First-principles data

formula & space group & system & method & remark & electron affinity χ [eV] & lab value \\
\hline
low cristobalite (SiO$_{2}$) & - & (100) surface, slab thickness = 5.0 Å & AM05 & - & 2.80 & SiO2 (amorphous): electron affinity 0.9 eV (300 K, approximate) \\
ordered Sn$_{0.5}$Ge$_{0.5}$Se & Pmc2$_{1}$, #26 & nanosheet, 2 monolayers & LDA & doubtful & 4.30 & - \\
In$_{6}$As$_{3}$SbP$_{2}$ & P31m, #157 & (10-10) surface, slab thickness = 12.9 Å & PBEsol & - & 4.17 & - \\
VOBr & Pmmn & sheet, 1 layer & r²SCAN+rVV10 & - & 5.22 & - \\
B$_{2}$NP & R3m, #160 & (11-20) surface, slab thickness = 7.2 Å & PBEsol & - & 4.93 & - \\
InSe & R3m, #160 & nanosheet, 2 monolayers & LDA & - & 4.95 & InSe (layered, R3m): electron affinity 4.45 eV (few layers) \\
reidite-type HfSiO$_{4}$ & - & (001) surface, slab thickness = 7.9 Å & PBE & - & 2.86 & - \\
cubic BAs & F-43m & (110) surface, 10.1 Å film & LAK & - & 4.59 & - \\
beta-Si$_{3}$N$_{4}$ & - & (0001) surface, slab thickness = 4.4 Å & PBEsol & - & 4.64 & Si3N4 (amorphous): electron affinity 2.1 eV \\
Hf3ZrS4Se4 & Pm & sheet, 1 layer & HSE06 & - & 4.95 & - \\
ordered Al$_{0.5}$In$_{0.5}$N & R3m, #160 & (11-20) surface, slab thickness = 6.6 Å & PBE & - & 4.22 & - \\
In3Al2GaSe3Te3 & - & sheet & HSE06 & doubtful & 3.96 & - \\
ordered GeTe$_{0.25}$Se$_{0.75}$ & - & nanosheet & revPBE & - & 3.25 & - \\
CaC$_{2}$-II & - & (010) surface, slab thickness = 8.2 Å & PBE0@PBE & - & 2.35 & - \\
BiSbTe$_{3}$ & P2$_{1}$/m, #11 & nanosheet, 2 monolayers & HSE06@PBE & - & 4.16 & - \\
1T-HfS$_{2}$ & P-3m1, #164 & nanosheet, 3 monolayers & LDA & - & 5.52 & - \\
monoclinic ZrO2 & P21/c & (100) surface, 5.1 Å film & r2SCAN & - & 3.75 & ZrO2 (phase not stated): electron affinity 2.4 eV \\
WS2 & P63/mmc & sheet, 1 layer & HSE06@PBE & - & 3.40 & WS2 (R3m): electron affinity 3.62 eV (film, 1 layer, inverse photoemission with UPS) \\
Sn$_{2}$GeSe$_{6}$ & C2/m, #12 & nanosheet, 2 monolayers & HSE06@PBE & - & 5.35 & - \\
Cs$_{2}$YAgF$_{6}$ & Fm-3m, #225 & (110) surface, slab thickness = 6.6 Å & r²SCAN+D3(BJ) & - & 2.75 & - \\
BaSnS2 & P21/c & (010) surface, 17.8 Å film & LDA & - & 2.20 & - \\
PbFBr & P4/nmm, #129 & nanosheet, 1 monolayer & vdW-DF & - & 4.48 & - \\
ordered Cd$_{0.4}$Hg$_{0.2}$Zn$_{0.4}$S & R3m, #160 & (11-20) surface, slab thickness = 8.0 Å & r2SCAN & - & 4.23 & - \\
VSiC$_{2}$ & P3m1, #156 & (11-20) surface, slab thickness = 7.8 Å & PBE & - & 4.15 & - \\